- Zr2Te [P63/mmc]: hybrid DFT (HSE06) electronic DOS in a window of about ±0.2 eV centered on the Fermi energy 0.342 states/eV per atom, G<sub>VRH</sub> 59.50 GPa, Hill Young's modulus E<sub>H</sub> 149.4 GPa, single-crystal elastic constant C11 149.2 GPa, single-crystal elastic constant C12 60.90 GPa, single-crystal elastic constant C13 72.59 GPa
- Sc<sub>4</sub>Sb<sub>2</sub>PTe [P4/mmm, tetragonal]: optB88-vdW electronic DOS in a window of about ±0.2 eV centered on the Fermi energy 0.300 states/eV per atom
- MnP-type palladium monosilicide: optB88-vdW electronic DOS in a window of about ±0.2 eV centered on the Fermi energy 0.260 states/eV per atom, G<sub>VRH</sub> 54.63 GPa, Hill Young's modulus E<sub>H</sub> 144.5 GPa, Poisson's ratio ν<sub>H</sub> in the Hill approximation 0.322, aggregate compressional wave velocity V<sub>P</sub> 5.363 km/s, speed of sound (shear waves, polycrystal) 2.746 km/s
- Ti<sub>3</sub>Sn [Cmcm, orthorhombic], -1.5% biaxial strain in the (001) plane: DFT (LDA) electronic DOS in a window of about ±0.2 eV centered on the Fermi energy 0.976 states/eV per atom
- L10 iron platinum, at 4 GPa: HSE03 electronic DOS in a window of about ±0.2 eV centered on the Fermi energy 0.392 states/eV per atom, spin polarisation of the electronic states near the Fermi level -45.96 %, largest local magnetic moment (spin contribution) 3.347 μB; vs experimental value: FePt (P4/mmm): ordered moment 2.8 μB (for Fe, by neutron diffraction, on a bulk sample)
- Mg<sub>2</sub>Pt<sub>4</sub>B [Cmmm, orthorhombic], -3% biaxial strain in the (001) plane: HSE03 (remark: doubtful: differences from other cells or methods may come from unequal k-meshes, smearings or other settings) electronic DOS in a window of about ±0.2 eV centered on the Fermi energy 0.229 states/eV per atom
- Ga<sub>2</sub>NAs [R3m, rhombohedral]: DFT (r2SCAN) electronic DOS in a window of about ±0.2 eV centered on the Fermi energy 0.110 states/eV per atom
- BaCa2Sn [Cmcm], +0.8% biaxial strain in the (001) plane: r²SCAN+D3(BJ)-ATM+SOC electronic DOS in a window of about ±0.2 eV centered on the Fermi energy 0.312 states/eV per atom, total energy per atom referenced to zero strain 0.842 meV atom⁻¹, direction-averaged in-plane stress σ<sub>ip</sub> (positive for tension) 0.267 GPa
- Sr<sub>2</sub>LiAgIn<sub>4</sub>Pb<sub>2</sub> [Amm2, orthorhombic]: DFT (PBEsol) electronic DOS in a window of about ±0.2 eV centered on the Fermi energy 0.212 states/eV per atom
- Ta2Mn3Al [P4/mmm]: LDA (VWN) electronic DOS in a window of about ±0.2 eV centered on the Fermi energy 1.034 states/eV per atom, spin polarisation of the electronic states near the Fermi level -68.30 %, largest local magnetic moment (spin contribution) 0.759 μB
- ZrTaSnSe6 [Cm]: hybrid DFT (HSE06) electronic DOS in a window of about ±0.2 eV centered on the Fermi energy 0.197 states/eV per atom
- NiAu2 [C2/m], at 4 GPa: DFT (PBEsol) electronic DOS in a window of about ±0.2 eV centered on the Fermi energy 0.805 states/eV per atom, spin polarisation of the electronic states near the Fermi level -35.49 %, largest local magnetic moment (spin contribution) 0.267 μB
- Y2Au4In3 [P-3m1]: hybrid DFT (HSE06) electronic DOS in a window of about ±0.2 eV centered on the Fermi energy 0.284 states/eV per atom
- AgCu2SbSe4 [I-42m]: DFT (LDA) electronic DOS in a window of about ±0.2 eV centered on the Fermi energy 0.232 states/eV per atom
- manganese aluminum boride MAB phase, +1.2% biaxial strain in the (001) plane: DFT (r2SCAN) electronic DOS in a window of about ±0.2 eV centered on the Fermi energy 0.321 states/eV per atom, spin polarisation of the electronic states near the Fermi level 55.46 %, largest local magnetic moment (spin contribution) 0.552 μB, total energy per atom referenced to zero strain 4.467 meV atom⁻¹, direction-averaged in-plane stress σ<sub>ip</sub> (positive for tension) 6.559 GPa; vs experimental value: unstrained Mn2AlB2 (Cmmm): ordered moment 0.71 μB (for Mn, 1.6 K, neutron powder diffraction)
- CoPdNi<sub>2</sub>Si<sub>4</sub> [Pm, monoclinic], +3% biaxial strain in the (001) plane, other dimensions held: hybrid DFT (HSE06) electronic DOS in a window of about ±0.2 eV centered on the Fermi energy 0.165 states/eV per atom
- Mn2FePtNi2 [P4mm]: DFT (PBEsol) electronic DOS in a window of about ±0.2 eV centered on the Fermi energy 0.744 states/eV per atom, spin polarisation of the electronic states near the Fermi level -42.13 %, largest local magnetic moment (spin contribution) 3.468 μB
- CaLiGa<sub>3</sub> [I-4m2, tetragonal], on the lattice of CaZnGa3: hybrid DFT (HSE06) electronic DOS in a window of about ±0.2 eV centered on the Fermi energy 0.328 states/eV per atom, G<sub>VRH</sub> 33.37 GPa, Hill Young's modulus E<sub>H</sub> 82.35 GPa, single-crystal elastic constant C11 99.90 GPa, single-crystal elastic constant C12 14.73 GPa, single-crystal elastic constant C13 35.76 GPa
- Mo<sub>2</sub>TiSe<sub>6</sub> [P-31m, trigonal], on the lattice of Zr2TiSe6: SCAN+rVV10 electronic DOS in a window of about ±0.2 eV centered on the Fermi energy 0.562 states/eV per atom, spin polarisation of the electronic states near the Fermi level 98.14 %, largest local magnetic moment (spin contribution) 1.932 μB
- La<sub>3</sub>Pt<sub>2</sub>AuIn<sub>3</sub> [P-62m, hexagonal]: PBEsol+U electronic DOS in a window of about ±0.2 eV centered on the Fermi energy 0.653 states/eV per atom
- ErPdAs [F-43m, cubic], on the lattice of ErPdSb: DFT (r2SCAN) electronic DOS in a window of about ±0.2 eV centered on the Fermi energy 2.496 states/eV per atom, mean magnitude of the group velocity on the Fermi surface 0.360 10⁵ m/s, spin polarisation of the electronic states near the Fermi level -96.00 %, largest local magnetic moment (spin contribution) 2.840 μB
- TaWMo2C4 [P3m1], at 1.5 GPa: DFT (LDA) electronic DOS in a window of about ±0.2 eV centered on the Fermi energy 0.347 states/eV per atom
- Y3SnN [Pm-3m]: DFT (LDA) (remark: doubtful) electronic DOS in a window of about ±0.2 eV centered on the Fermi energy 0.548 states/eV per atom
- ScAg5As [P4/mmm], +1% biaxial strain in the (001) plane: DFT (r2SCAN) electronic DOS in a window of about ±0.2 eV centered on the Fermi energy 0.486 states/eV per atom, total energy per atom referenced to zero strain 0.642 meV atom⁻¹, direction-averaged in-plane stress σ<sub>ip</sub> (positive for tension) 0.583 GPa